{"compound": "BaAs2B2O7", "space_group": "R32", "method": "PET-OMAD-S (machine-learned potential)", "bulk modulus B [GPa]": 87}
{"compound": "Cs3TeO4H", "space_group": "P-43m", "method": "AM05", "bulk modulus B [GPa]": 16}
{"compound": "sodium strontium lanthanum selenide (NaSr2LaSe4)", "space_group": "P2/m", "system": "biaxially strained by -1% in the (001) plane", "method": "HSE06 hybrid DFT", "calculated E_g^dir [eV]": 2.232}
{"compound": "InGa2BAs4", "space_group": "R3m", "method": "HSE06 hybrid DFT", "modulus of rigidity (Hill average) [GPa]": 43.70, "E_Hill [GPa]": 109.7, "elastic modulus C11 [GPa]": 127.1, "elastic modulus C12 [GPa]": 46.31, "elastic modulus C13 [GPa]": 38.30, "elastic modulus C33 [GPa]": 176.3}
{"compound": "yttrium scandium aluminum nitride (YSc2AlN4)", "space_group": "Pmmm", "method": "r2SCAN meta-GGA", "average volume per atom [A^3/atom]": 11.5}
{"compound": "Ga2AlBP4", "space_group": "R3m", "method": "DFT (PBEsol)", "E_form [eV/atom]": -0.27}
{"compound": "ordered In0.4Ga0.4Al0.2As0.6P0.4", "space_group": "Cm", "method": "MACE-MPA-0+D3(BJ) (machine-learned potential)", "modulus of rigidity (Hill average) [GPa]": 32.54, "E_Hill [GPa]": 85.27, "maximum zone-centre phonon frequency ω_max of the modelled cell [1/cm]": 413.8, "ΔE_mix vs. Imm2 In2Ga2AlP5 and Imm2 In2Ga2AlAs5 [meV/atom]": -4.604, "Poisson's ratio from the Hill-averaged bulk and shear moduli": 0.310, "empirically estimated Vickers hardness [GPa]": 4.913}
{"compound": "TiSnS3Se", "space_group": "Pm", "method": "HSE06+D3(BJ)", "frequency of the lowest Γ-point optical mode (negative values denote imaginary frequencies) [1/cm]": -62.23}
{"compound": "HfZrV10", "space_group": "C2/m", "system": "+1.6% biaxial strain in the (001) plane", "method": "DFT (PBEsol)", "remark": "doubtful", "strain energy per atom [meV/atom]": 2.401}
{"compound": "SnSi3", "space_group": "P-6m2", "system": "+1% uniaxial strain along [0001]", "method": "DFT (PBEsol)", "average volume per atom [A^3/atom]": 23.4}
{"compound": "Ag2Al", "space_group": "Cmcm", "method": "DFT (PBEsol)", "electron-phonon coupling parameter": 0.305, "mean free path l_e of conduction electrons at room temperature [nm]": 16.42}
{"compound": "Ba2ZnTe2F2", "space_group": "P-4m2", "method": "PBEsol+D3", "average volume per atom [A^3/atom]": 25.7}
{"compound": "Au-Ag compound Au5Ag", "space_group": "P4/mmm", "method": "HSE12s", "calculated VBM–CBM gap [eV]": 0.00}
{"compound": "AgAuZnGeSe4", "space_group": "I-4", "method": "DFT-LDA", "calculated VBM–CBM gap [eV]": 0.00}
{"compound": "hafnium ruthenium iodide (HfRuI6)", "space_group": "P-31m", "system": "biaxially strained by -0.75% in the (0001) plane", "method": "HSE06+D3", "length of lattice vector a [Å]": 7.302, "c lattice constant [Å]": 6.479, "volumetric mass density [g cm⁻³]": 5.778, "mean NN distance [Å]": 2.726, "min. Ru–1NN distance [Å]": 2.713, "longest Ru bond length in the first coordination shell [Å]": 2.713}
{"compound": "silver thallium bismuth oxide (Ag3Tl2BiO6)", "space_group": "C2/m", "method": "LDA (VWN)", "calculated E_g^dir [eV]": 1.518}
{"compound": "Ta-Nb compound Ta2Nb7", "space_group": "C2/m", "system": "biaxially strained by -2% in the (100) plane", "method": "DFT (PBEsol)", "frequency of the lowest Γ-point optical mode (negative values denote imaginary frequencies) [1/cm]": 89.85}
{"compound": "tin oxide (SnO2)", "space_group": "P3221", "method": "r2SCAN meta-GGA", "average volume per atom [A^3/atom]": 16.7, "experiment": "SnO2 (P42/mnm): volume 11.91 Å³/atom (diffraction)"}
{"compound": "sodium chromium tin iodide (Na2CrSnI6)", "space_group": "R3", "method": "DFT (PBEsol)", "remark": "without LO-TO splitting", "highest phonon wavenumber at q = 0 (without LO–TO splitting) [1/cm]": 164}
{"compound": "Zn4OTeS2", "space_group": "P-42m", "method": "DD-PBE0", "calculated VBM–CBM gap [eV]": 0.94}
{"compound": "B5N3PAs", "space_group": "Imm2", "method": "PET-OMAD-S (machine-learned potential)", "modulus of rigidity (Hill average) [GPa]": 178.8, "E_Hill [GPa]": 432.0, "Poisson's ratio from the Hill-averaged bulk and shear moduli": 0.208, "empirically estimated Vickers hardness [GPa]": 27.00, "isotropic aggregate V_P [km/s]": 10.92, "v_t (polycrystal) [km/s]": 6.631}
{"compound": "Ru-Co-Al compound RuCo2Al3", "space_group": "P4/mmm", "method": "HSE06 hybrid DFT", "mean density of states in a window of roughly ±0.2 eV centred on E_F [states/eV per atom]": 0.203}
{"compound": "MgMnPt4Au2N2", "space_group": "I4/mmm", "method": "DFT (PBEsol)", "remark": "not the ground state", "mean density of states in a window of roughly ±0.2 eV centred on E_F [states/eV per atom]": 0.382, "DOS spin polarization near E_F [%]": -3.14, "elastic modulus C11 [GPa]": 207.2, "elastic modulus C12 [GPa]": 292.5, "elastic modulus C13 [GPa]": 140.3, "elastic modulus C33 [GPa]": 266.9}
{"compound": "CdGaAsSe", "space_group": "R3m", "method": "RPA@r²SCAN", "E_form [eV/atom]": -0.55}
{"compound": "YGe2NbO8", "space_group": "I-4m2", "method": "DFT (PBEsol)", "remark": "without LO-TO splitting", "highest phonon wavenumber at q = 0 (without LO–TO splitting) [1/cm]": 880}
{"compound": "MgAgGaS3", "space_group": "Cm", "method": "HSE06 hybrid DFT", "length of lattice vector a [Å]": 3.875, "cell length b [Å]": 5.775, "c lattice constant [Å]": 6.869, "volumetric mass density [g cm⁻³]": 3.726, "mean NN distance [Å]": 2.344, "S–neighbour distance averaged over the 4 closest atoms [Å]": 2.438}
{"compound": "yttrium platinum phosphide (YPt3P)", "space_group": "P4mm", "system": "biaxially strained by -2% in the (001) plane", "method": "DFT (PBEsol)", "mean density of states in a window of roughly ±0.2 eV centred on E_F [states/eV per atom]": 0.393, "strain energy per atom [meV/atom]": 13.55, "direction-averaged in-plane stress σ_ip (positive for tension) [GPa]": -6.621}
{"compound": "Cr-Rh compound CrRh4", "space_group": "I4/m", "system": "uniaxial strain ε = +1% along [100]", "method": "r2SCAN meta-GGA", "mean density of states in a window of roughly ±0.2 eV centred on E_F [states/eV per atom]": 0.960, "DOS spin polarization near E_F [%]": 23.96, "largest atomic spin magnetic moment [μ_B]": 2.872, "strain energy per atom [meV/atom]": 1.239, "axial stress under uniaxial loading (tensile positive) [GPa]": 2.887}
{"compound": "Sn2SiGe3", "space_group": "Cm", "method": "DFT-LDA", "average volume per atom [A^3/atom]": 24.8}
{"compound": "scandium copper sulfide (ScCuS2)", "space_group": "P3m1", "method": "DFT (PBEsol)", "static relative permittivity": 20.0}
{"compound": "Zr5TaIr2", "space_group": "P-4m2", "method": "LAK", "calculated VBM–CBM gap [eV]": 0.00}
{"compound": "sodium zirconium nitride (NaZr2N3)", "space_group": "P-3m1", "method": "r2SCAN meta-GGA", "length of lattice vector a [Å]": 3.278, "c lattice constant [Å]": 8.340, "volumetric mass density [g cm⁻³]": 5.295, "mean NN distance [Å]": 2.246, "Zr–neighbour distance averaged over the 6 closest atoms [Å]": 2.252}